Crystal  Space group  Case  observed  Functional  Remark  Result
monoclinic ZnTi2Te4  C2/m  -  -  WC  -  density of states within about 0.2 eV of the Fermi level 0.822 states/eV per atom
cubic ZrTl6  Fm-3m  -  -  HSE06  -  calculated band gap 0.0 eV
Ti2RuNi2Si5  P4/mmm  -  -  PBEsol  -  lowest optical phonon at the zone centre (negative if imaginary) 65.46 cm⁻¹
Pb2STe  Cm  -  -  r2SCAN  -  volume 31 Å³/atom
rhombohedral CaRhBr6  R-3  -  -  r2SCAN  -  density 4.546 g/cm³; mean distance to the nearest neighbour 2.539 Å; lattice constant a 6.634 Å; lattice constant c 17.90 Å; mean distance from the Br site to its first shell of neighbours 2.484 Å
cubic sodium tetraselenoantimonate  I-43m  external pressure of 4.5 GPa  -  HSE06@PBE  -  calculated smallest direct gap 1.573 eV
orthorhombic CuIrNiAl  Pmmm  -  -  PBEsol+DMFT  -  largest lasting moment of a d shell in the paramagnet 0.074 μB; largest instantaneous moment of a d shell 0.959 μB; mass enhancement of the quasiparticles 1.167
rhombohedral CaCrCl6  R-3  -  -  HSE06  -  volume 25 Å³/atom
orthorhombic thiocarbamide (CH4N2S)  Pmc2_1  external pressure of 4 GPa  CH4N2S (Pmc21): a = 8.519 Å (123 K, diffraction, on the paper's own axes)  HSE06+D3  -  lattice constant a 8.056 Å; lattice constant b 5.297 Å; lattice constant c 6.635 Å; density 1.786 g/cm³; mean distance to the nearest neighbour 1.136 Å; shortest distance from N to its first shell of neighbours 1.009 Å
CdGeAs2  P-4m2  on the lattice of ZnGeAs2  -  HSE06  -  density of states within about 0.2 eV of the Fermi level 0.024 states/eV per atom
monoclinic Ti5Se3S  Cm  -  -  LDA  doubtful: it includes the strain energy of another functional's geometry  formation energy -1.3 eV/atom
monoclinic ordered Cd0.25Hg0.25Zn0.5S  C2  -  -  HSE06  -  volume 23 Å³/atom
CdZn2S3  P3m1  -  -  r2SCAN  -  volume 21 Å³/atom
tetragonal CrMnPt6  P4/mmm  biaxially strained by +2% in the (110) plane, cell otherwise fixed  -  SevenNet-0 (machine-learned potential)  -  energy relative to the unstrained cell 16.35 meV/atom; mean in-plane stress, positive in tension 8.174 GPa
orthorhombic SrScAgTe3  Cmcm  -  -  r2SCAN  -  calculated smallest direct gap 0.888 eV
MgLaPtIn3  Pmma  -1.5% biaxial strain in the (001) plane  -  PBEsol  -  density of states within about 0.4 eV of the Fermi level 0.361 states/eV per atom; energy relative to the unstrained cell 5.299 meV/atom; mean in-plane stress, positive in tension -2.559 GPa
Cs2Cu2HfSe4  P1  -  -  PBEsol  -  volume 29 Å³/atom
orthorhombic TiNb4Pt3  Cmmm  -  -  GAM  -  volume 17 Å³/atom
monoclinic KTlO  C2/m  uniaxially strained by -3.6% along [010]  -  LDA  -  mean electron effective mass 0.38 m_e
hexagonal Zr3C  P6_322  -  -  SevenNet-0 (machine-learned potential)  -  lowest optical phonon at the zone centre (negative if imaginary) 78.29 cm⁻¹
cubic PuRh3  Pm-3m  ε_biax = +3.6% in the (111) plane  unstrained PuRh3 (Pm-3m): volume 16.51 Å³/atom (diffraction)  r2SCAN  -  volume 16 Å³/atom
C34H16  P21/c  -0.75% biaxial strain in the (001) plane  -  r2SCAN+D3(BJ)  -  hole mass (harmonic mean over directions) 2.479 m_e
cubic SrP6  Pm-3m  -  -  r2SCAN  -  density 2.304 g/cm³; mean distance to the nearest neighbour 2.316 Å; lattice constant a 5.820 Å; mean distance from the P site to its 5 nearest neighbours 2.562 Å
AgGaO2  Pna21  +1% biaxial strain in the (100) plane  unstrained AgGaO2 (Pna21): band gap 2.2 eV (powder)  HSE06  -  calculated band gap 1.8 eV